At the HSE06+D3 level, indium monoselenide (InSe) [C2/m, #12] (+0.75% (100) biaxial strain) shows a V/N of 29 Å³ per atom.
According to MACE-MPA-0 (machine-learned potential), TiIr2Ga [I4/mmm, #139] has a GH of 94.79 GPa, a VRH-averaged elastic modulus E of 251.5 GPa, a C11 of 340.6 GPa, a C12 of 198.2 GPa, a C13 of 198.4 GPa and a C33 of 308.4 GPa.
At the r2SCAN-L level, Mg3HgS4 [Cmmm, #65] shows a V/N of 18 Å³ per atom.
At the SevenNet-0 (machine-learned potential) level, InAlN2 [R-3m, #166] (7.5 GPa) shows a V/N of 10 Å³ per atom.
According to HSE06+BSE, Sr2HfSnO6 [C2/m, #12] (constrained to the Sr2TiSnO6 lattice) has a refractive index n at 589 nm with electron-hole interaction of 2.056.
At the PBEsol level, LaRh2NiB [P4/mmm, #123] shows a resistivity ρ at 300 K of 16 uOhm cm.
At the r²SCAN level, CSi5 [Imm2, #44] shows a V/N of 16 Å³ per atom.
At the LAK level, CsZnAs [P-6m2, #187] shows a V/N of 32 Å³ per atom.
According to r²SCAN, SrBe2P2 [P-3m1, #164] has an effective mass of electrons of 0.41 m0.
According to PBEsol, MgZn3S4 [P3m1, #156] has a ΔHf of -1.0 eV atom⁻¹.
According to PBEsol, TiCuGaAl [Pmmm, #47] (constrained to the HfCuGaAl lattice) has a lowest ω_opt(Γ) (< 0 if imaginary) of 105.8 cm-1, a λep of 0.235 and an electronic mean free path ℓ at 300 K of 9.453 nm.
At the r²SCAN level, CaSn2S3 [P-3m1] shows a V/N of 24 Å³ per atom.
Measurements on N2 (Pa-3) find an optical gap of 8.5 eV (film, 6 K, VUV absorption). According to HSE06+D3, N [P63/mmc] (+3% uniaxial strain along [11-20]) has a calculated Eg^dir of 9.293 eV, an E_strain of -0.042 meV/atom and a uniaxial stress σ (positive in tension) of 0.103 GPa.
At the PBEsol level, CsK3Au2Bi2 [Pm, #6] shows a ΘD (elastic) of 103.5 K.
At the r²SCAN level, Rb2NaAgTiSe4 [C222, #21] (4 GPa) (remark: without LO-TO splitting) shows a highest phonon wavenumber at q = 0 (without LO–TO splitting) of 354 cm-1.
According to TM, Pt4CuAl3 [P4/mmm, #123] (remark: doubtful: it includes the strain energy of another functional's geometry) has a ΔHf of -0.8 eV atom⁻¹.
According to MACE-MPA-0+D3(BJ) (machine-learned potential), yavapaiite-type SrGeP2O8 [C2/m, #12] ([010] axis strained uniaxially by +0.5%) has an E_strain of 0.201 meV/atom and a uniaxial stress σ (positive in tension) of 1.035 GPa.
At the r²SCAN level, NbWAl [Imma, #74] shows a lowest ω_opt(Γ) (< 0 if imaginary) of 82.80 cm-1.
According to MACE-MPA-0 (machine-learned potential), ZrNiCuAl [F-43m, #216] (under biaxial strain of +1.5% in the (001) plane, other dimensions fixed) (remark: without LO-TO splitting) has a highest phonon wavenumber at q = 0 (without LO–TO splitting) of 254 cm-1.
At the HSE06 level, Ir5Ni [P4/mmm, #123] (+1% (110) biaxial strain) (remark: without LO-TO splitting) shows a highest phonon wavenumber at q = 0 (without LO–TO splitting) of 259 cm-1.
According to rVV10, Ti2S2SeTe [P3m1, #156] (remark: without LO-TO splitting) has a highest phonon wavenumber at q = 0 (without LO–TO splitting) of 347 cm-1.
According to HISS, VPdAl2 [P4/mmm, #123] has a mean density of states in a window of roughly ±0.2 eV centred on EF of 0.585 states/eV per atom, an average Fermi velocity of 3.808 10⁵ m/s, a C11 of 145.7 GPa, a C12 of 232.0 GPa, a C13 of 125.1 GPa and a C33 of 225.3 GPa.
According to HSE12, Ca2Tl3Al [Cm, #8] has a mean density of states in a window of roughly ±0.2 eV centred on EF of 0.343 states/eV per atom.
At the PBEsol level, Cs2SeI4 [I4/mmm, #139] shows a V/N of 50 Å³ per atom.
According to PET-OMat-S (machine-learned potential), In3Al2PSb4 [R3m, #160] (+2% (0001) biaxial strain) (remark: without LO-TO splitting) has a highest phonon wavenumber at q = 0 (without LO–TO splitting) of 399 cm-1.
According to GW (G₀W₀@r2SCAN), half-Heusler HfCoBi [F-43m] has a calculated band gap Eg of 1.2 eV.
According to PET-MAD-S 1.6 (machine-learned potential), TiSn3O8 [Immm] has a V/N of 12 Å³ per atom.
According to LDA, WPtNi [P4/nmm, #129] has a calculated band gap Eg of 0.0 eV.
According to HSE06+D3(BJ), AsSeCl [C2/m] has a V/N of 24 Å³ per atom.
At the rev-vdW-DF2 level, AgPdIn2Bi2 [F222, #22] shows a V/N of 24 Å³ per atom.
According to r2SCAN+D3(BJ), PtPdTe3S [P3m1] has a ΔHf of -0.4 eV atom⁻¹.
At the PBEsol level, LiFeI4 [I-4] (remark: not the ground state) shows a magnetic moment per atom of 0.8 μB/atom.